First-principles data

We ran DFT-PBEsol on Ge2HfTiO6 (I4mm) (at 6 GPa) and found that its volume is 12 Å3/atom.

When Ga2AlP3 (Cmc21) (+2.4% equibiaxial strain in (100)) is calculated with PET-OMat-S (machine-learned potential), the volume is 22 Å3/atom.

When HfZrMo4N6 (P312) (-1% biaxial strain in the (0001) plane) is calculated with DFT-r2SCAN, the volume is 10 Å3/atom.

We ran PBE+D3(BJ) on 1T-SnSe2 (P-3m1) and found that its volume is 25 Å3/atom. Experimentally, it has a volume of 25.74 Å³/atom (diffraction).

We ran DFT-PBEsol on Fe2ZrSi2 (I4/mmm) (+1.2% equibiaxial strain in (001)) and found that its volume is 14 Å3/atom.

When anatase TiO2 (+2.4% [001] uniaxial strain) is calculated with PET-MAD-S 1.6 (machine-learned potential), the volume is 11 Å3/atom. When unstrained TiO2 (I41/amd) is measured, the volume is 11.35 Å³/atom (298 K, diffraction).

We ran DFT-PBEsol on W4RuNi (R-3m) and found that its volume is 16 Å3/atom.

We ran PET-MAD-S 1.6 (machine-learned potential) on ZnPb4SSe4 (I4mm) and found that its volume is 28 Å3/atom.